| compound | symmetry | case | measured | theory | remark | result |
|---|---|---|---|---|---|---|
| monoclinic indium disilicate (In2Si2O7) | C2/m, monoclinic | mercury atom occupying an indium lattice site, substituted fraction x = 1/6 | - | r²SCAN | - | total magnetic moment per cell 1 μ_B; maximum atom-resolved spin moment 0.208 μ_B |
| trigonal Ga6Se5S | P3m1, trigonal | neutral selenium interstitial, simulation box of 36 atoms | - | HSE06+D3(BJ) | - | calculated widest gap in the density of states around E_F 1.923 eV; calculated E_LUMO − E_HOMO 1.923 eV |
| tetragonal tin monoxide | - | carbon atom occupying an oxygen lattice site, substituted fraction x = 1/16 | - | rVV10 | doubtful: the average over energy may be far from the value at the Fermi level itself, and can even change the other way | density of states within about 0.4 eV of the Fermi energy 0.133 states/eV per atom |
| Ru3Co5Si8 | R3 | - | - | r²SCAN+rVV10 | - | density of states within about 0.4 eV of the Fermi energy 0.287 states/eV per atom; electron spin polarization in an energy window around E_F -27.16 %; maximum atom-resolved spin moment 0.934 μ_B |
| quadruple perovskite CaCu3Mn4O12 | Im-3, cubic | - | - | LDA+U | - | maximum atom-resolved spin moment 3.248 μ_B |
| monoclinic Li2NiCuO4 | P2/m, monoclinic | neutral lithium interstitial, simulation box of 32 atoms | - | HSE | - | density of states within about 0.4 eV of the Fermi energy 0.140 states/eV per atom |
| (010) monoclinic Rb2AgCl7 surface | C2/m, monoclinic | film 6.9 angstroms in thickness | - | r²SCAN | - | E_vac − E_CBM 6.16 eV |
| Pt2Pd7 | P-31m | neutral Pd vacancy (next to 10 Pd and 2 Pt), 27-atom cell, Pd-rich | - | HSE | doubtful: it includes the strain energy of another functional's geometry | E_f 1.21 eV |
| (100) tetragonal BaCo2Si2 surface | I4/mmm, tetragonal | film 7.8 angstroms in thickness | - | HSE | - | calculated electronic band gap 0.00 eV |
| trigonal potassium bismuth sulfide (KBiS2) | P-3m1, trigonal | (10-10) face, film 10.5 angstroms in thickness | - | sX-LDA | - | E_vac − E_CBM 3.58 eV |
| La2Rh2Pd | - | (100) film, about 9 Å thick (on the ordered crystal's own axes), with Lu for the outermost La | - | HSE | - | density of states within about 0.2 eV of the Fermi energy 0.557 states/eV per atom |
| Cu4C4N4TeSeS2 | Cm | - | - | r²SCAN+SOC | - | electron band mass 0.53 m_0 |
| monoclinic KTeOF3 | P21, monoclinic | - | - | GGA-PBEsol | - | unit cell dimension a 6.029 angstrom; lattice constant c 7.802 angstrom |
| Rb2NaHgF6 | Fm-3m | O substituting for F, 1 in 24 | - | HSEsol | doubtful: the cell isn't fully relaxed | density of states within about 0.4 eV of the Fermi energy 0.240 states/eV per atom |
| tetragonal YGa2Sb | P4/mmm, tetragonal | tin atom occupying an antimony lattice site, substituted fraction x = 1/8 | - | GGA-PBEsol | - | density of states within about 0.4 eV of the Fermi energy 0.379 states/eV per atom |
| BaYIn2 | P4/mmm | neutral In vacancy, 32-atom cell | - | rev-vdW-DF2 | - | density of states within about 0.4 eV of the Fermi energy 0.718 states/eV per atom |
| trigonal W3MoSeTe7 | P3m1, trigonal | neutral vacancy on the tungsten sublattice (site 2 of 3), 36-atom supercell, elemental reference states | - | GGA-PBEsol | doubtful: it includes the strain energy of another functional's geometry | E_f 2.55 eV |
| rhombohedral LaYBiTe | R3m, rhombohedral | neutral vacancy on the yttrium sublattice, 52-atom supercell, elemental reference states | - | PET-OMat-S (machine-learned potential) | - | E_f 1.69 eV |
| RuPt5Pd4 | P4/mmm | (110) surface, 7.7 Å film | - | r²SCAN+SOC | doubtful | density of states within about 0.2 eV of the Fermi energy 1.391 states/eV per atom |
| wolframite-type nickel molybdate | - | phosphorus atom occupying a nickel lattice site, substituted fraction x = 1/4 | - | r²SCAN+rVV10 | not the ground state; doubtful | total magnetic moment per cell 5 μ_B; maximum atom-resolved spin moment 1.592 μ_B |
| rhombohedral La2CuSi | R3m, rhombohedral | - | - | PET-OMAD-S (machine-learned potential) | doubtful: it relaxed to a cell whose proportions differ from the given one's by over 8% | formation energy per atom -0.50 eV/atom |
| Cu2ZnSnS4 | I-4 | Sc substituting for Sn, 1 in 4 | - | r²SCAN | - | unit cell dimension a 5.393 angstrom; lattice constant c 10.89 angstrom; mean distance between the dopant and its 4 nearest neighbours 2.450 angstrom; ΔV/V (per-atom volumes) -0.181 % |
| (100) orthorhombic CuBiSF2 surface | Cmcm, orthorhombic | film 5.8 angstroms in thickness | - | SevenNet-0 (machine-learned potential) | - | E_surf 0.35 J m-2 |
| monoclinic CoCu3Sn6 | P21/c, monoclinic | - | - | r²SCAN | - | formation energy per atom 0.13 eV/atom |
| tetragonal CaY3Si8 | P-4m2, tetragonal | neutral vacancy on the yttrium sublattice (site 2 of 2), simulation box of 48 atoms | - | r²SCAN | - | mean radial shift ⟨Δr⟩ of the defect's first neighbours (negative if inward) -0.026 angstrom; maximum atomic displacement in the host lattice 0.089 angstrom |
| (11-20) rhombohedral BaSr2Mg2In2 surface | R-3m, rhombohedral | film 5.2 angstroms in thickness | - | SG4 | - | work function φ 2.64 eV |
| tetragonal PdPt2Si2 | P4/mbm, tetragonal | - | - | GGA-PBEsol | - | formation energy per atom -0.56 eV/atom |
| beta-HgS | F-43m | Ta substituting for Hg, 1 in 16 | HgS (F-43m): optical gap = 0.54 eV (film, absorption edge from transmission and reflection) | HSE | doubtful: the moment doesn't fit the electron count, so bands are partly filled on this k-mesh | calculated widest gap in the density of states around E_F 0.472 eV; calculated E_LUMO − E_HOMO 0.000 eV; total magnetic moment per cell 2.75 μ_B; maximum atom-resolved spin moment 1.126 μ_B |
| (101) tetragonal HfV2Ga4 surface | I4/mmm, tetragonal | film 12.0 angstroms in thickness | - | HSEsol | doubtful: it includes the strain energy of another functional's geometry | E_surf 1.85 J m-2 |
| orthorhombic La2Zn3AlGe4 | C222, orthorhombic | nickel atom occupying a germanium lattice site (site 1 of 3), substituted fraction x = 1/12 | - | PET-OMat-S (machine-learned potential) | - | substitutional energy -0.75 eV |
| Sr2AuBi | - | thin (110)-oriented layer, around 8 angstroms thick, outermost bismuth swapped out for arsenic | - | HSE12s+SOC | - | calculated electronic band gap 0.25 eV |
| zircon-type EuCrO4 | - | - | - | GGA-PBEsol | - | magnetic moment 1.17 Bohr magnetons per atom |